crystal  space group  case  functional  remark  result  measured
SrTa4O11  P6322  phosphorus incorporated on the oxygen sublattice (site 2 of 3), 1 out of 22  PBEsol  -  substitution energy 6.68 eV  -
In2Te  -  (100) surface slab, approximately 9 Å thick  PBEsol  -  DOS near EF (about ±0.2 eV) 0.342 states/eV per atom  -
Ti2CSb(10-10) surface  P63/mmc  film thickness 13.9 Å  LDA  -  work function φ 2.89 eV  -
K4SnPbSe2Te2  Pm  -  LDA  doubtful: it includes the strain energy of another functional's geometry  excess enthalpy over a mechanical mixture of P21/m K2PbSeTe and P21/m K2SnSeTe 0.893 meV per atom  -
Mg2ZnCd3Se4Te2  Cm  -  LDA  -  conduction-band effective mass 0.11 m_e  -
BaCaZnIn(110) surface  F-43m  film thickness 11.1 Å  PBEsol  doubtful  DOS near EF (about ±0.2 eV) 0.797 states/eV per atom  -
BaCa2MgSnSiO8  P3  -  LDA  doubtful: it includes the strain energy of another functional's geometry  excess enthalpy over a mechanical mixture of P-3 BaCa2MgSi2O8 and P-3 BaCa2MgSn2O8 30.04 meV per atom  -
Zr2TiO6(100) surface  P42/mnm  film thickness 4.8 Å  HSE06  -  CBM depth below vacuum 3.34 eV  -
dititanium nitride(10-11) surface  P-31m  film thickness 6.5 Å  r²SCAN  -  work function φ 2.93 eV  -
Ga3NPAs(100) surface  Imm2  film thickness 5.5 Å  MGGAC  -  valence band maximum below the vacuum level 5.16 eV  -
Zr2TaVNb12  Imm2  -  HSE06  -  DOS near EF (about ±0.4 eV) 1.188 states/eV per atom  -
LaYCu2  Fm-3m  -  r²SCAN  -  DOS near EF (about ±0.2 eV) 0.691 states/eV per atom; average electron speed at the Fermi level 4.360 10⁵ m/s  -
PbI2  P3m1  -  LDA  doubtful: it includes the strain energy of another functional's geometry  formation energy -0.93 eV/atom  PbI2 (CdI2 type, P-3m1): formation enthalpy = -175 kJ/mol
Sr3LaRuZnO8  Amm2  -  HSE06  -  mean atomic volume 13.8 Å³ per atom  -
Sc5RuPd4  P4/mmm  (110) surface, 4.6 Å film  PBEsol  -  DOS near EF (about ±0.2 eV) 0.710 states/eV per atom  -
Mg2Si3O8  C2/m  -  HSE06  -  lattice constant a 10.01 angstrom; b-axis lattice constant 5.421 angstrom; unit cell dimension c 4.576 angstrom; volumetric mass density 3.705 g cm⁻³; mean NN distance 1.796 angstrom; lattice angle β of the conventional cell 109.6 deg  -
NbMoS3Se  Cm  -  TM  doubtful: it includes the strain energy of another functional's geometry  formation energy -1.01 eV/atom  -
Cd4Hg3SeTe6  P1  neutral tellurium-site vacancy (site 3 of 6), 28-atom host supercell, chemical potentials taken from the elemental phases  r²SCAN  -  E_form 1.76 eV  -
ScCu5Sn2  P4/mmm  niobium incorporated on the scandium sublattice, 1 out of 4  SevenNet-l3i5 (machine-learned potential)  -  substitution energy 1.62 eV  -
Zr2PdSi2(100) surface  Immm  film thickness 3.8 Å  r²SCAN  -  mean NN distance 2.520 angstrom; slab thickness between the outermost nuclei 2.226 angstrom; shortest interatomic contact 2.421 angstrom  -
PtAuAg2  C2/m  -  PET-MAD-S 1.6 (machine-learned potential)  without LO-TO splitting  highest Γ-point phonon frequency 174 cm^-1  -
Ta5Rh  Cmmm  (010) surface, 20.3 Å film  r²SCAN  -  mean NN distance 2.756 angstrom; slab thickness between the outermost nuclei 18.14 angstrom; shortest interatomic contact 2.668 angstrom  -
wurtzite lithium bromide(10-10) surface  P63mc  film thickness 14.3 Å  LDA  doubtful: it includes the strain energy of another functional's geometry  surface energy 0.26 J m⁻²  -
ordered In0.625Ga0.375Te0.5Se0.5  Pm  sulfur incorporated on the tellurium sublattice (site 4 of 4), 1 out of 8  r²SCAN+D3(BJ)  -  lattice constant a 7.001 angstrom; b-axis lattice constant 4.038 angstrom; unit cell dimension c 17.41 angstrom; average bond length at the dopant site (3 nearest neighbors) 2.435 angstrom; ΔV/V (per-atom volumes) -1.945 %  -
MgSnBi2(110) surface  I-42d  film thickness 7.1 Å  HSE06  -  calculated smallest direct gap 0.680 eV  -
TaNiGe  Pnma  (100) surface, 6.2 Å film  r²SCAN  -  calculated E_gap 0.00 eV  -
Au8Zn2Sn  C2/m  -  SevenNet-l3i5 (machine-learned potential)  without LO-TO splitting  highest Γ-point phonon frequency 145 cm^-1  -
Sr4HfCoO8  Cmmm  neutral strontium-site vacancy (site 2 of 2), supercell of 28 atoms  HSE06  doubtful  calculated width of the largest electronic gap close to EF 1.571 eV  -
SrMg2O3(100) surface  Immm  film thickness 10.0 Å  HISS+SOC  -  calculated E_gap 4.24 eV  -
Ir5GaAl4  P4/mmm  -  HSE12s  -  DOS near EF (about ±0.4 eV) 0.260 states/eV per atom  -
Y6NiSiGe  P-6  -  r²SCAN  -  formation energy -0.51 eV/atom  -
wurtz-stannite Ag2CdGeS4  -  -  LC-ωPBE  -  calculated width of the largest electronic gap close to EF 6.877 eV; calculated energy gap between occupied and unoccupied states 6.877 eV  Ag2CdGeS4 (Pna21): band gap = 2.32 eV (UV/vis/NIR diffuse reflectance)